Calculated properties

At the DFT (r2SCAN) level, delta3-MoN ((0001)-plane biaxial strain: +0.75%) shows a perpendicular strain ε⊥ along the (0001) normal of -0.452 %.
Experimentally, unstrained BPO4 (I-4) has a volume of 10.38 Å³/atom (diffraction). According to r²SCAN+D3(BJ), cristobalite-like BPO4 ((001)-plane biaxial strain: +2.25%) has a volume per atom of 11 Å³ per atom.
At the DFT (PBEsol) level, orthorhombic C4 Co1 Sc3 (space group #71) ((001)-plane biaxial strain: +4.5%) shows a maximum distance from Co to its first-shell neighbors of 2.067 Å and a perpendicular strain ε⊥ along the (001) normal of -2.467 %.
According to rev-vdW-DF2, Sc2SeTe2 (space group R-3m) has a lowest zone-centre optic mode frequency (negative when imaginary) of 49.86 cm^-1.